Computed values

BaPbTi2O6 (Fm-3m, cubic)
functional: DFT (PBEsol)
remark: doubtful: it includes the strain energy of another functional's geometry
E_f: -2.76 eV/atom

ordered WSe0.25Te1.75 (P3m1, trigonal)
functional: DFT (PBEsol)
remark: doubtful: it includes the strain energy of another functional's geometry
E_f: -0.10 eV/atom

BaFe2P2 (I4/mmm, tetragonal)
functional: RPBE
E_f: -0.76 eV/atom

4H-silicon carbide
functional: DFT (PBE)
remark: doubtful: it includes the strain energy of another functional's geometry
E_f: -0.22 eV/atom
experiment: formation enthalpy -66.6 kJ/mol (4H)

Sc4AlN5 (I4/mmm)
functional: PBE+rVV10L
remark: doubtful: it includes the strain energy of another functional's geometry
E_f: -1.80 eV/atom

Sr2HfSnO6 (I4/m)
functional: DFT (PBEsol)
E_f: -2.88 eV/atom

MoPt2Si3 (Pmc21, orthorhombic)
functional: DFT-LDA
E_f: -0.70 eV/atom

Au2In3 (C2/m)
functional: r2SCAN+rVV10
remark: doubtful: it includes the strain energy of another functional's geometry
E_f: -0.17 eV/atom

Pt3Cd3Ge2 (Pmm2, orthorhombic)
functional: PET-OMAD-S (machine-learned potential)
remark: doubtful: it relaxed to a cell whose proportions differ from the given one's by over 8%
E_f: -0.11 eV/atom

C14 TaCo2
functional: r2SCAN meta-GGA
remark: doubtful: it includes the strain energy of another functional's geometry
E_f: -0.06 eV/atom

TaBSn2 (P3m1)
functional: DFT (PBEsol)
E_f: 0.48 eV/atom

YGa3 (Pm-3m, cubic)
functional: PET-OMat-S (machine-learned potential)
E_f: -0.52 eV/atom

Ni2In3 (P-3m1)
functional: SCAN
E_f: -0.23 eV/atom
experiment: formation enthalpy -104 kJ/mol (at 298 K)

TaNb2VO10 (Pm, monoclinic)
functional: r2SCAN meta-GGA
remark: doubtful: it includes the strain energy of another functional's geometry
E_f: -2.85 eV/atom

FeB-type manganese monoboride, ferromagnetically ordered
functional: DFT (PBE)
E_f: -0.51 eV/atom
experiment: MnB (orthorhombic, Pnma): formation enthalpy -75.3 kJ/mol (298.15 K)

Cu2BiSbTe4 (P21/m, monoclinic)
functional: PBE+D4
E_f: -0.09 eV/atom

RuPtAg2Al8 (C2, monoclinic)
functional: revPBE
E_f: -0.20 eV/atom

WMo5N6 (C2/m, monoclinic)
functional: PET-MAD-S 1.6 (machine-learned potential)
E_f: -0.48 eV/atom

HfSi4C3Ge2 (R3m, rhombohedral)
functional: DFT-LDA
remark: doubtful: it includes the strain energy of another functional's geometry
E_f: 0.03 eV/atom

BiTaO4 (bismuth tantalate) (P-4m2, tetragonal)
functional: DFT (PBE)
E_f: -1.97 eV/atom

ordered Cd0.75Hg0.25S (Pm, monoclinic)
functional: MACE-MPA-0 (machine-learned potential)
E_f: -0.52 eV/atom

AuInCr4Se8 (F-43m, cubic)
functional: r2SCAN meta-GGA
remark: doubtful: it includes the strain energy of another functional's geometry
E_f: -0.73 eV/atom

Pb2TiSnO6 (I4/m, tetragonal)
functional: MACE-MPA-0 (machine-learned potential)
E_f: -1.99 eV/atom

GeSiCSn (P3m1, trigonal)
functional: rev-vdW-DF2
E_f: 0.49 eV/atom

InAl3P2As2 (Pmm2, orthorhombic)
functional: SevenNet-l3i5 (machine-learned potential)
E_f: -0.48 eV/atom

NaO (sodium peroxide) (P-62m, hexagonal)
functional: DFT (PBE)
remark: doubtful: the cell isn't fully relaxed
E_f: -1.05 eV/atom
experiment: formation enthalpy -510.9 kJ/mol for Na2O2 (298 K)

ordered SnS1.5Se0.5 (Cm, monoclinic), ordering with Cm symmetry, 42% of pairs unlike
functional: r2SCAN+rVV10
E_f: -0.56 eV/atom

cubic PbHfO3 (Pm-3m), started as Pm-3m
functional: DFT (PBE)
E_f: -2.47 eV/atom

MnFe2CoPd2 (P2/m, monoclinic)
functional: PET-OMat-S (machine-learned potential)
E_f: -0.02 eV/atom

AlGe2TaO6 (P4/mmm, tetragonal)
functional: DFT-LDA
remark: doubtful: it includes the strain energy of another functional's geometry
E_f: -2.34 eV/atom

AgAsO2 (C2/m)
functional: AM05
E_f: -0.60 eV/atom

1T'-tantalum ditelluride
functional: DFT-LDA
remark: doubtful: it includes the strain energy of another functional's geometry
E_f: -0.39 eV/atom